DFT results

SevenNet-l3i5+D3(BJ) (machine-learned potential) gives orthorhombic silicon disulfide (-2.25% uniaxial strain along [010]) a volume per atom of 23.1 Å³ per atom. As measured, unstrained SiS2 (Ibam) has a volume of 24.65 Å³/atom (diffraction).
HSE06 gives FeLiBr4 (I-4) (on the lattice of LiFeCl4) (remark: doubtful: it relaxed to a cell whose proportions differ from the given one's by over 8%) a net spin moment of 0.83 μB per atom.